## WP [P-6m2], -1.5% biaxial strain in the (0001) plane
TPSS results
electronic DOS in a window of about ±0.2 eV centered on the Fermi energy: 0.359 states/eV per atom
average electron speed at the Fermi level: 7.213 10⁵ m/s

## MgCdTe2 [P3m1], at 8 GPa
GGA-PBEsol results
volume change: -13.82 %

## ordered GaP0.5As0.5 [R3m], cell parameters taken from In2PAs
GGA-PBEsol results
lowest zone-center optical phonon frequency (negative if imaginary): 73.96 cm^-1

## TiNbAl4 [F222]
LDA results
net magnetic moment μ: 0.00 μ_B/atom

## Hf4ZrW3C8 [Cm], +2.4% biaxial strain in the (001) plane
GGA-PBE results
electronic DOS in a window of about ±0.4 eV centered on the Fermi energy: 0.271 states/eV per atom

## Sn2GeSiO8 [Cmmm]
GGA-PBEsol results
lattice parameter along the a axis: 6.362 angstrom
unit cell dimension b: 6.491 angstrom
cell length c: 6.021 angstrom
calculated density: 6.226 g/cm3
average nearest-neighbor distance ⟨d_NN⟩: 1.865 angstrom
d_min(Si–first shell): 1.787 angstrom

## matlockite-type calcium hydride bromide, +2% biaxial strain in (001), no Poisson relaxation
GW (G₀W₀@PBE) results
calculated min. direct gap: 6.147 eV

## Mn2La2O7 [Cmc2_1]
r²SCAN results
calculated band gap on the k-point mesh, which may exceed the true gap (0 if below 0.1 eV): 0.47 eV

## Cs2ZrBrI5 [I4mm]
PET-OMAD-S (machine-learned potential) results
remark: without LO-TO splitting
ω_max(Γ): 214 cm^-1

## AsGa2Al3N6 [Cm], cell parameters taken from InGa2Al3N6
GGA-PBEsol results
remark: doubtful: a control may not isolate what it is meant to, or may not be quite as described
calculated min. direct gap: 2.308 eV

## β-NaFeO2-type magnesium silicon nitride, -1.2% (010) biaxial strain
GGA-PBEsol results
calculated min. direct gap: 4.541 eV
observed: MgSiN2 (Pna21): smallest direct gap = 6.35 eV (film, optical transmittance)

## body-centered tetragonal tin [I4/mmm]
GGA-PBEsol results
elastic constant C44: 23.92 GPa

## Sn2Ba2Se3Te3 [P-6m2], P = 2 GPa
GGA-PBEsol results
volume per atom: 29.9 Å³/atom

## SnReNi2 [Fm-3m], cell parameters taken from Ni2MnSn
r²SCAN results
net magnetic moment μ: 0.46 μ_B/atom

## cobalt metasilicate (CoSiO3) [R-3]
PBE+U results
volume per atom: 9.2 Å³/atom
observed: CoSiO3 (Pbca): volume = 10.62 Å³/atom (diffraction)

## tantalum disulfide (TaS2), two-dimensional crystal, +1% in-plane biaxial strain
PET-OMat-S (machine-learned potential) results
lowest zone-center optical phonon frequency (negative if imaginary): 219.4 cm^-1

## Zn3CdS2Se2 [Cmm2], +2.4% (100) biaxial strain
GGA-PBE results
hole effective mass m_h* harmonically averaged over directions: 0.267 m_e
strain energy per atom: 8.636 meV atom⁻¹
average in-plane stress (tensile positive): 2.540 GPa

## 4H-copper
GGA-PBE results
compression modulus: 142 GPa
observed: Cu (Fm-3m): bulk modulus = 140 GPa (293 K, soft)

## Nb2CN [C2/m]
GGA-PBE results
volume per atom: 11.1 Å³/atom

## CdFeCs2C6N6 [Fm-3m], +2.4% (001) biaxial strain
GGA-PBE results
strain energy per atom: 5.249 meV atom⁻¹
average in-plane stress (tensile positive): 1.708 GPa

## Ni3CoSi8 [P4/mmm], +2% biaxial strain in (001), no Poisson relaxation
PET-OMAD-S (machine-learned potential) results
strain energy per atom: 10.80 meV atom⁻¹
average in-plane stress (tensile positive): 6.373 GPa

## hcp scandium [P6_3/mmc]
GGA-PBE results
volume per atom: 24.6 Å³/atom
observed: volume = 24.81 Å³/atom (diffraction)

## MoSnS4 [P2/m]
LDA results
volume per atom: 19.2 Å³/atom

## PbGe9 [Imm2], uniaxial [100] strain of -1.5%
GGA-PBE results
electronic DOS in a window of about ±0.2 eV centered on the Fermi energy: 0.077 states/eV per atom
strain energy per atom: 1.588 meV atom⁻¹
uniaxial stress (+ tensile, − compressive): -1.300 GPa

## ordered Zn0.5Hg0.5Br2, two-dimensional crystal
GGA-PBEsol results
hole effective mass m_h* harmonically averaged over directions: 0.736 m_e

## PbGeSe2Te, two-dimensional crystal, cell parameters taken from PbSnSe2Te
rVV10 results
average nearest-neighbor distance ⟨d_NN⟩: 2.843 angstrom
thickness excluding van der Waals radii: 7.235 angstrom
mean Ge-site bond distance (CN = 6): 2.862 angstrom

## CuGdSb2 [P4/nmm]
GGA-PBE results
electronic DOS in a window of about ±0.2 eV centered on the Fermi energy: 0.371 states/eV per atom
spin polarization around the Fermi energy: -15.00 %
max. atomic spin moment m_s: 6.743 μ_B

## Ni2TiHfSi4 [Pm], uniaxial [100] strain of +1%
GGA-PBEsol results
calculated energy gap: 0.00 eV

## AlGa2LuO6 [R3]
GGA-PBE results
remark: without LO-TO splitting
ω_max(Γ): 657 cm^-1

## Sb2TlP3 [P-6m2]
LDA results
electronic DOS in a window of about ±0.2 eV centered on the Fermi energy: 0.569 states/eV per atom

## GeBi3SbS7 [P3m1]
rVV10 results
heat of formation: -0.44 eV atom⁻¹

## W2MoN3 [I4/mmm]
GGA-PBE results
volume per atom: 10.4 Å³/atom